{"compound": "Zn2Y", "space_group": "P6/mmm, no. 191", "method": "DFT (LDA)", "ΔHf [eV atom⁻¹]": -0.42, "experiment": "Zn2Y (Imma): formation enthalpy = -143.8 kJ/mol (powder, 298 K, zinc vapour pressure by dew point)"}
{"compound": "LaPd4Zn", "space_group": "F-43m, no. 216", "method": "hybrid DFT (HSE06)", "remark": "doubtful: it includes the strain energy of another functional's geometry", "ΔHf [eV atom⁻¹]": -0.76}
{"compound": "RaSrMgMoO6", "space_group": "F-43m, no. 216", "method": "r2SCAN+D3(BJ)", "computed band-gap energy [eV]": 2.50}
{"compound": "Mg4CoNiO6", "space_group": "C2/m, no. 12", "method": "BEEF-vdW", "remark": "doubtful: it includes the strain energy of another functional's geometry", "ΔE_mix vs. P-3m1 Mg2NiO3 and P-3m1 Mg2CoO3 [meV per atom]": 7.995}
{"compound": "Zn5S2Se2Te", "space_group": "R3m, no. 160", "system": "(10-10) biaxial strain, ε∥ = +3%, ε⊥ = 0", "method": "hybrid DFT (HSE06)", "computed band-gap energy [eV]": 0.90}
{"compound": "BaZnO2", "space_group": "Cmcm, no. 63", "method": "PBE0-1/3", "computed minimum direct energy gap [eV]": 5.337}
{"compound": "WAl", "space_group": "P4/nmm", "method": "OFR2", "mean atomic volume [Å3/atom]": 15.2}
{"compound": "SrCuAgGeS3Se", "space_group": "P1", "system": "at 8 GPa", "method": "DFT (r2SCAN)", "remark": "without LO-TO splitting", "highest Γ-point phonon frequency [cm-1]": 430}
{"compound": "Mg3Nb2O8", "space_group": "R-3m, no. 166", "method": "DFT (PBEsol)", "mean atomic volume [Å3/atom]": 11.9}
{"compound": "Hf2Mo", "space_group": "P-3m1", "method": "DFT (r2SCAN)", "D(E) averaged from about 0.2 eV below to about 0.2 eV above EF [states/eV per atom]": 1.091, "direction-averaged Drude plasma frequency [eV]": 4.096, "free-carrier plasma energy in the ab plane [eV]": 3.946, "c-axis unscreened plasma energy [eV]": 4.380, "direction-averaged ρλ [10⁻¹⁶ Ω m²]": 10.69, "ab-plane ρ × λ [10⁻¹⁶ Ω m²]": 11.34}
{"compound": "InAlSb2", "space_group": "P-4m2", "method": "PBEsol on HSE06 bands + spin-orbit coupling", "remark": "doubtful: differences from other cells or methods may come from unequal k-meshes, smearings or other settings", "orientation-averaged electron mobility at 300 K [cm²/(V s)]": 7068, "basal-plane component of the electron mobility tensor at 300 K [cm²/(V s)]": 7009, "electron mobility μe in the c direction at 300 K [cm²/(V s)]": 7187}
{"compound": "Mg6ZnGa", "space_group": "Pm-3, no. 200", "method": "r2SCAN+D3(BJ)", "mean atomic volume [Å3/atom]": 19.6}
{"compound": "Ca3SnSe4", "space_group": "P4/mmm", "method": "hybrid DFT (HSE06)", "computed band-gap energy [eV]": 0.73}
{"compound": "Lu4Si3GeS4", "space_group": "I-42m", "method": "DFT (PBEsol)", "speed of sound (longitudinal, polycrystalline) [km/s]": 4.958, "transverse elastic wave velocity in the polycrystal [km/s]": 2.926, "elastic Debye temperature θD [K]": 365.4}
{"compound": "ScSeF", "space_group": "P6_3/mmc, no. 194", "method": "DFT (PBEsol)", "ΔHf [eV atom⁻¹]": -2.53}
{"compound": "anti-ThCr2Si2-type Gd2BiO2", "method": "DFT (r2SCAN)", "mean atomic volume [Å3/atom]": 20.8}